Calculated properties

Crystal, Space group, System, measured, Method, Remark, CBM effective mass [m_0]
lithium manganese arsenate, Pnma, -, -, DFT (PBE), not the ground state, 0.42
ordered Rb0.4K0.6Cl, C2/m, ε_biax = -1% in the (001) plane, -, DFT (PBEsol), -, 0.37
InGaS2, R3m, -, -, PBE+D3(BJ), -, 0.16
KNaGeF6, F-43m, -, -, DFT (PBE), -, 0.69
ordered CuIn0.5Al0.5Te2, I-4, -, -, DFT (PBEsol), -, 0.06
Al3PAs2, I-4m2, -, -, DFT-LDA, doubtful, 0.34
10H-ZnS, P63mc, +1.5% biaxial strain in the (0001) plane, unstrained ZnS (F-43m): electron mass = 0.2 m_e (infrared cyclotron resonance in pulsed fields), PW91, -, 0.17
ordered W0.75Mo0.25S2, P-6m2, -, -, DFT-LDA, -, 0.58